* tetragonal ordered Hf0.25Zr0.75O2 (No. 111), under biaxial strain of -2% in the (110) plane: PBEsol cell volume per atom 10.8 Å^3/atom
* hexagonal WReS2Se2 (No. 187): optB88-vdW cell volume per atom 20.0 Å^3/atom
* In5AlN6 (P-4m2), +0.75% biaxial strain in the (001) plane: GFN1-xTB (tight binding) cell volume per atom 16.5 Å^3/atom
* hexagonal ordered W0.5Mo0.5SeTe (No. 187): LDA cell volume per atom 21.7 Å^3/atom
* monoclinic SnSi2O6 (No. 5): RPBE cell volume per atom 14.9 Å^3/atom
* CsCl-type cobalt monosilicide (No. 221): PBE cell volume per atom 10.9 Å^3/atom
* hexagonal HfVFe4 (No. 194): PBE cell volume per atom 13.1 Å^3/atom
* gray tin (tin): MACE-MPA-0 (machine-learned potential) cell volume per atom 35.8 Å^3/atom; vs measured: volume 34.19 Å³/atom (diffraction)
* orthorhombic FePtNi6 (No. 25): EAM (force field) cell volume per atom 11.1 Å^3/atom
* Sr6GaN5 (P63/mcm), +3% biaxial strain in the (0001) plane: PBEsol cell volume per atom 21.5 Å^3/atom; vs measured: unstrained Sr6GaN5 (P63/mcm): volume 20.85 Å³/atom (173 K, diffraction)
* ScB5N6 (P3m1): PBE cell volume per atom 7.1 Å^3/atom
* tetragonal lead zirconate (PbZrO3) (No. 99), under biaxial strain of +3.6% in the (100) plane: r2SCAN cell volume per atom 15.3 Å^3/atom; vs measured: unstrained PbZrO3 (Pbam): volume 14.25 Å³/atom (300 K, diffraction)